DFT results

PbK4F6 in R-3c, neutral interstitial Cu atom (Cu_i), 44-site supercell | CAM-B3LYP (remark: doubtful) | calculated largest eigenvalue gap in the neighborhood of the Fermi level 4.439 eV
Zn3S2Se in P-4m2 | DD-RSH-CAM | calculated largest eigenvalue gap in the neighborhood of the Fermi level 3.455 eV | calculated HOMO-LUMO energy gap ΔE_HL 3.455 eV
ordered Mg0.5Zn0.5O in C222, neutral missing O atom (v_O) (site 1 of 2), 24-site supercell | LAK | calculated largest eigenvalue gap in the neighborhood of the Fermi level 2.395 eV | calculated HOMO-LUMO energy gap ΔE_HL 2.395 eV; vs expt.: Mg0.5Zn0.5O (alloy): band gap = 4.5 eV (film)
BaSi4O9 in P-6c2, Ir atom occupying a Si lattice site (Ir_Si) (4-fold site), sublattice concentration 1/8 | DFT-PBEsol (remark: doubtful) | calculated largest eigenvalue gap in the neighborhood of the Fermi level 0.817 eV
ZrTi2Sn2S10 in P3m1 | HSE06+D3(BJ) | calculated largest eigenvalue gap in the neighborhood of the Fermi level 1.225 eV | calculated HOMO-LUMO energy gap ΔE_HL 1.225 eV
defect chalcopyrite Al2HgS4, Cd atom occupying an Al lattice site (Cd_Al) (site 1 of 2), sublattice concentration 1/10 | r²SCAN+D3(BJ)-ATM | calculated largest eigenvalue gap in the neighborhood of the Fermi level 2.315 eV | calculated HOMO-LUMO energy gap ΔE_HL 0.000 eV
Al6GaP4As3 in R3m | M08-SO | calculated largest eigenvalue gap in the neighborhood of the Fermi level 3.983 eV | calculated HOMO-LUMO energy gap ΔE_HL 3.983 eV
Ga3AlSb4 in Pm, In substituting for Al, 1 in 4 | GW (G0W0 from r²SCAN) | calculated largest eigenvalue gap in the neighborhood of the Fermi level 0.668 eV | calculated HOMO-LUMO energy gap ΔE_HL 0.668 eV
CZSiS in Pmn2_1, Sc atom occupying a Zn lattice site (Sc_Zn), sublattice concentration 1/4 | GW (G0W0 from r²SCAN) | calculated largest eigenvalue gap in the neighborhood of the Fermi level 1.670 eV; vs expt.: undoped Cu2ZnSiS4 (wurtz-stannite, Pmn21): band gap = 2.97 eV (300 K, indirect)
ordered In0.25Ga0.5Al0.25Sb in P-42m, neutral native Al interstitial (Al_i), 32-site supercell | HLE17 | calculated largest eigenvalue gap in the neighborhood of the Fermi level 0.200 eV | calculated HOMO-LUMO energy gap ΔE_HL 0.000 eV
cadmium carbodiimide in R-3m, Sc atom occupying a Cd lattice site (Sc_Cd), sublattice concentration 1/13 | DFT-HSE06 | calculated largest eigenvalue gap in the neighborhood of the Fermi level 3.567 eV | calculated HOMO-LUMO energy gap ΔE_HL 0.000 eV
InScRb2Cl6 in R-3, neutral native Cl interstitial (Cl_i), 30-site supercell | DFT-PBEsol | calculated largest eigenvalue gap in the neighborhood of the Fermi level 1.782 eV | calculated HOMO-LUMO energy gap ΔE_HL 0.295 eV
ordered YSc0.5In0.5N2 in Pmm2, P atom occupying a N lattice site (P_N) (next to 3 In, 2 Sc and 1 Y), sublattice concentration 1/16 | DFT-r2SCAN | calculated largest eigenvalue gap in the neighborhood of the Fermi level 0.789 eV | calculated HOMO-LUMO energy gap ΔE_HL 0.789 eV
ordered Cd0.5Zn0.5S0.25Se0.75 in Amm2 | DFT-HSE06 | calculated largest eigenvalue gap in the neighborhood of the Fermi level 1.852 eV | calculated HOMO-LUMO energy gap ΔE_HL 1.852 eV
Zn2HgS2Se in P3m1, neutral Zn on the Hg site (Zn_Hg) (next to 1 S and 3 Se), 36-site supercell | PBE0 | calculated largest eigenvalue gap in the neighborhood of the Fermi level 1.788 eV | calculated HOMO-LUMO energy gap ΔE_HL 1.788 eV
ordered In0.75Ga0.25Se0.875S0.125 in P3m1 | HSE06+D3(BJ) | calculated largest eigenvalue gap in the neighborhood of the Fermi level 1.150 eV | calculated HOMO-LUMO energy gap ΔE_HL 1.150 eV
Sc2CaSiN4 in Cmcm, S atom occupying a N lattice site (S_N) (next to 1 Si), sublattice concentration 1/16 | mBEEF | calculated largest eigenvalue gap in the neighborhood of the Fermi level 1.786 eV | calculated HOMO-LUMO energy gap ΔE_HL 0.000 eV
ordered Ga0.375Al0.625P0.125As0.875 in Pm | DD-RSH-CAM | calculated largest eigenvalue gap in the neighborhood of the Fermi level 2.022 eV | calculated HOMO-LUMO energy gap ΔE_HL 2.022 eV
Zn2Hg3MgS6 in Cm | DFT-HSE06 | calculated largest eigenvalue gap in the neighborhood of the Fermi level 1.703 eV | calculated HOMO-LUMO energy gap ΔE_HL 1.703 eV
Al3Ga2BN6 in R3, neutral missing B atom (v_B), 48-site supercell | optB88-vdW | calculated largest eigenvalue gap in the neighborhood of the Fermi level 2.857 eV | calculated HOMO-LUMO energy gap ΔE_HL 0.457 eV
ZrAgPO5 in C2/c | DFT-PBEsol | calculated largest eigenvalue gap in the neighborhood of the Fermi level 2.934 eV | calculated HOMO-LUMO energy gap ΔE_HL 2.934 eV
potassium hexafluoroosmate(V) in R-3 | DFT-HSE06 | calculated largest eigenvalue gap in the neighborhood of the Fermi level 3.533 eV | calculated HOMO-LUMO energy gap ΔE_HL 3.533 eV | maximum local spin moment 1.487 Bohr magnetons
wurtzite boron monophosphide, Au atom occupying a B lattice site (Au_B), sublattice concentration 1/36 | DFT-HSE06 | calculated largest eigenvalue gap in the neighborhood of the Fermi level 0.675 eV | calculated HOMO-LUMO energy gap ΔE_HL 0.000 eV; vs expt.: undoped BP (adamantine, F-43m): band gap = 2.0 eV (300 K)
CuBS2 in I-42d, Co atom occupying a Cu lattice site (Co_Cu), sublattice concentration 1/8 | TM | calculated largest eigenvalue gap in the neighborhood of the Fermi level 0.674 eV | calculated HOMO-LUMO energy gap ΔE_HL 0.000 eV; vs expt.: CuBS2 (I-42d): optical gap = 3.61 eV (at an unstated temperature, by diffuse reflectance, on a powder)